Within PET-MAD-S 1.6 (machine-learned potential), CaHgBiF (#129) (remark: doubtful: it relaxed to a cell whose proportions differ from the given one's by over 8%; without LO-TO splitting) is found to have a maximum zone-center phonon frequency (no LO-TO splitting) of 239 1/cm.
Within LDA, rock-salt YS (Fm-3m) is found to have a volume per atom of 19.9 Å^3/atom. Experiment gives it a volume of 20.65 Å³/atom (diffraction).
Within HSE06@PBE, Sn3Ge3N8 (#6) ((100) biaxial strain, ε = +2.25%) is found to have a calculated energy band gap of 1.61 eV.
edgarbaileyite (Hg6Si2O7) was studied in PBEsol, where its unit cell dimension a equals 11.84 Å, its b equals 7.592 Å, its lattice constant c equals 6.029 Å, its density equals 9.014 g/cm3, its mean nearest-neighbor separation equals 1.846 Å and its cell angle beta (conventional cell) equals 111.2 deg. Experiment gives Hg6Si2O7 (C2/m) a = 11.725, b = 7.698, c = 5.967 Å (Guinier X-ray powder diffraction, on the paper's own axes) and a density of 9.13 g/cm³ (edgarbaileyite, X-ray density).
BaSrF2Cl2 (R-3m) was studied in PBE, where its unit cell dimension a equals 4.374 Å, its lattice constant c equals 28.89 Å, its density equals 3.474 g/cm3 and its mean nearest-neighbor separation equals 2.819 Å.
Ta3NbRu4 (#47) (under an applied pressure of 3 GPa) was studied in BLYP, where its N(E) within ~0.2 eV of EF equals 0.889 states/eV per atom.
Within MACE-MPA-0+D3(BJ) (machine-learned potential), BiSb3Se3Te3 (R3m) (+2.4% biaxial strain in the (001) plane, other dimensions held) is found to have a strain energy of 9.310 meV per atom and an average in-plane stress (tensile positive) of 2.012 GPa.
SiC (#187) was studied in r2SCAN+D3(BJ), where its volume per atom equals 8.9 Å^3/atom. As measured, SiC (R3m) has a volume of 10.36 Å³/atom (diffraction).
InGa3Se2S2 (#156) was studied in PBE+D3(BJ) (remark: without LO-TO splitting), where its maximum zone-center phonon frequency (no LO-TO splitting) equals 320 1/cm.
HgSn2 (#225) was studied in PBEsol, where its lowest Γ-point phonon frequency excluding acoustic modes (imaginary reported as negative) equals 72.54 1/cm.
Within PBE+D3(BJ), NbW3S6Se2 (#156) is found to have a unit cell dimension a of 3.221 Å, a lattice constant c of 24.36 Å, a density of 7.549 g/cm3 and a mean nearest-neighbor separation of 2.443 Å.
Within HSE06@PBE, ZnHfO3 (#161) is found to have a calculated energy band gap of 5.44 eV.
Within BLYP, GeSiO4 (#9) ((100) in-plane biaxial strain of +2%, no out-of-plane cell relaxation) (remark: doubtful) is found to have a hole effective mass (harmonic mean over directions) of 7.877 m₀.
CoAg2Cu (#25) (under an applied pressure of 9 GPa) was studied in SevenNet-0 (machine-learned potential), where its volume per atom equals 14.0 Å^3/atom.
Within PET-MAD-S 1.6+D3(BJ) (machine-learned potential), berlinite AlPO4 ((0001) in-plane biaxial strain of +2%, no out-of-plane cell relaxation) is found to have a strain energy of 2.386 meV per atom and an average in-plane stress (tensile positive) of 1.479 GPa.
YSc2CrO6 (#36) was studied in PBE+U, where its volume per atom equals 12.0 Å^3/atom.
YScN2 (#123) was studied in LDA, where its formation enthalpy equals -2.20 eV per atom.
HfTi2CN2 (#156) was studied in r²SCAN, where its volume per atom equals 10.5 Å^3/atom.
Within r²SCAN, Ag5CuSn2 (#25) ((100) in-plane biaxial strain of -3%, no out-of-plane cell relaxation) is found to have a calculated energy band gap of 0.00 eV.
Within PW91, Bi2ScTiO6 (#87) (remark: doubtful: a missing or small moment may come from starting with too little spin, or none) is found to have a total DOS at the Fermi energy of 0.348 states/eV per atom.
In2Ga3PAs4 (#160) (under an applied pressure of 4 GPa) was studied in PBEsol (remark: doubtful: the gap is so narrow that the bands may be inverted), where its conduction-band effective mass equals 0.03 m₀.
Al4P3Sb (#160) (under uniaxial strain of -1% in the [0001] direction) was studied in PBE, where its volume per atom equals 22.8 Å^3/atom.
Within PBE, Ta2WCN2 (#38) ((100) in-plane biaxial strain of +2.4%, no out-of-plane cell relaxation) is found to have a N(E) within ~0.2 eV of EF of 0.060 states/eV per atom, a strain energy of 31.11 meV per atom and an average in-plane stress (tensile positive) of 18.16 GPa.
Within LDA, RuPdNiSi6 (#156) is found to have a density of 5.628 g/cm3, a mean nearest-neighbor separation of 2.364 Å, a unit cell dimension a of 3.910 Å, a lattice constant c of 9.689 Å and an average Pd-site bond length (8 nearest neighbors) of 2.452 Å.